Crystal	Space group	experiment	Method	Remark	Result
K2CuZnTe4	I-4m2	-	r2SCAN	-	density 4.89 g/cm³; energy above competing phases 44 meV/atom; cohesive energy 2.68 eV/atom; states at Fermi level 0.08 per eV per atom
AsInLa2	#63	-	r2SCAN	-	density 6.11 g/cm³; energy above competing phases 32 meV/atom; cohesive energy 4.49 eV/atom; states at Fermi level 0.68 per eV per atom
rock-salt RbI	Fm-3m	density 3.55 g/cm³ (cubic, 298 K), cohesive energy 2.7 eV per atom	r2SCAN+rVV10	-	density 3.62 g/cm³; energy above competing phases -283 meV/atom; cohesive energy 2.85 eV/atom
BaFeLaO6Pb	#7	-	r2SCAN+U	-	density 7.56 g/cm³; energy above competing phases 53 meV/atom
AgLuPb	#189	-	r2SCAN	-	volume 23.6 Å³/atom
La2Mn2Si2C	C2/m	-	PBE	-	net moment 0.00 μB/atom
Cu3NaS2	#12	-	HSE06	-	computed band gap 1.20 eV
Ni3MoO6	C2	-	r2SCAN+U	the magnetic order is undecided	largest atomic moment 1.69 μB; magnetisation 0.21 T; lead of parallel spins over the best other order -31.5 meV per magnetic atom
FeN3Sr3	#176	-	r2SCAN	-	largest atomic moment 1.69 μB; magnetisation 0.00 T; size of the spin polarisation at Fermi level 0.0 %; lead of parallel spins over the best other order -62 meV per magnetic atom
AsFeO4	#109	AsFeO4 (P21/c): ordered moment 4.01 μB (for Fe, 4.2 K, time-of-flight neutron powder diffraction)	r2SCANh	-	largest atomic moment 3.94 μB; magnetisation 0.00 T; lead of parallel spins over the best other order -96 meV per magnetic atom
Sb2Te3	#62	Sb2Te3 (tetradymite, R-3m): density 6.44 g/cm³	r2SCAN+D4	-	density 6.41 g/cm³; energy above competing phases 115 meV/atom; states at Fermi level 0.23 per eV per atom
wurtz-stannite Cu2MgS4Si	-	-	r2SCAN+rVV10	-	energy of formation -0.85 eV/atom
EuGeN	#129	-	r2SCAN	-	density 7.68 g/cm³; energy above competing phases 24 meV/atom; cohesive energy 4.43 eV/atom; states at Fermi level 0.41 per eV per atom
C3H6S4	#1	-	r2SCAN+D4	-	density 1.55 g/cm³; energy above competing phases 109 meV/atom
B4CeV	#191	-	r2SCAN	-	energy of formation -0.69 eV/atom
Pb3TeZr5	#193	-	r2SCAN	-	density 9.55 g/cm³; energy above competing phases 35 meV/atom; cohesive energy 4.85 eV/atom; states at Fermi level 0.29 per eV per atom